Calculated properties

Crystal, Symmetry, Case, Theory, Remark, Calculated VBM–CBM gap [eV], experiment
orthorhombic ZrTiV2O8, C222, -, PBEsol, -, 0.00, -
CoNiGeSi, P21, +1% biaxial strain in the (001) plane, PBE, -, 0.00, -
niningerite (magnesium sulfide), -, -, WC, -, 2.77, -
β-silicon nitride, -, "under uniaxial strain of +3.6% in the [1-100] direction, other dimensions fixed", HSE06@PBE, -, 5.67, unstrained Si3N4 (amorphous): band gap 5.0 eV (approximate value)
monoclinic GeSi3, P2/m, (001) in-plane biaxial strain of +2.4%, GW (G₀W₀@PBE), "doubtful: the step to a band edge, which was taken from another method's bands, may not hold here", 0.36, -
wurtzite copper(I) chloride, P63mc, "+1% (0001) biaxial strain, out-of-plane dimension fixed", PBE, -, 0.50, "unstrained CuCl (sphalerite, F-43m): band gap 3.4 eV (4.2 K, direct)"
β-NaFeO2-type zinc germanium nitride, -, "+2.4% (010) biaxial strain, out-of-plane dimension fixed", HSE06@PBE, -, 2.61, "unstrained ZnGeN2 (Pna21): band gap 3.2 eV (powder, diffuse reflectance at room temperature)"
hexagonal Hf2ZrMoN4, P-6m2, "P-6m2 chemical order, 14% hetero-pairs", PBEsol, -, 0.00, -
trigonal GeSi2, P-3m1, (0001) in-plane biaxial strain of -3.6%, vdW-DF-C09, -, 0.00, -
rhombohedral ScYO3, R3c, -, HSE06, -, 6.26, "ScYO3 (phase not stated): band gap 5.8 eV (film, co-sputtered on Ge)"
rhombohedral bismuth arsenide (BiAs), R3m, keeping the SbAs lattice, HSEsol, -, 0.00, -
CdI2-type hafnium disulfide, -, -, PBE0, -, 2.49, "band gap 2.02 eV (300 K, transmittance and thermoreflectance)"
monoclinic Fe2CoCu, P2/m, (001) in-plane biaxial strain of +2.4%, PBEsol, -, 0.00, -
tetragonal La2RuAlO6, P4/mmm, under 12 GPa, LDA, -, 0.00, -
tetragonal hafnium oxide, -, -, PBE, -, 4.59, HfO2 (phase not stated): band gap 5.8 eV (approximate value)
Cd4HgSSe4, R3m, at 2 GPa, PBEsol+D3(BJ), doubtful: the gap is so narrow that the bands may be crossed or inverted, 0.08, -
hexagonal CdIn2GeO6, P-6m2, keeping the ZnIn2GeO6 lattice, r²SCAN, -, 0.00, -
In3AlP3As, Amm2, -, GLLB-SC, -, 1.90, -
orthorhombic NbVSe5, Pmn21, -, PBEsol, -, 0.00, -
monoclinic Ge3Si3N8, Pm, (100) in-plane biaxial strain of +3%, PW91, -, 2.48, -
β-Y2Si2O7, C2/m, -, PBE, -, 4.96, -
tetragonal silica (SiO2), I4/mmm, under 12 GPa, PBE, -, 5.44, "SiO2 (amorphous, fused silica) at ambient pressure: band gap 9.0 eV (298 K)"
Ni2AsI, R3m, -, PBE, -, 0.00, -
NaGaSi2O6 clinopyroxene, -, uniaxial strain ε = +0.75% along [100], LDA, -, 4.03, -
trigonal CoIr2Si6, P-3m1, uniaxial strain ε = -2% along [1-100], PBE, -, 0.00, -
Hf2TiSnO8, Immm, -, rSCAN, -, 2.36, -
hexagonal PtAu, P-6m2, -, PBE, -, 0.00, "Au0.5Pt0.5 (alloy): band gap 0 eV (metallic, no gap)"
trigonal Sn2PtS5Se, P3m1, -, HSE06, -, 1.27, -
Be5Hf, P6/mmm, +4.5% shear strain between [1-100] and [0001], PBE, -, 0.00, -
trigonal SnPb5Si2, P3m1, -, PW91, -, 0.00, -
tetragonal Sr2HfSnO6, P4/mmm, initialized in the P4mm phase, HSE06@PBE, -, 4.47, -
tetragonal lead zirconate (PbZrO3), P4mm, (001) in-plane biaxial strain of +2%, RPBE, -, 2.29, -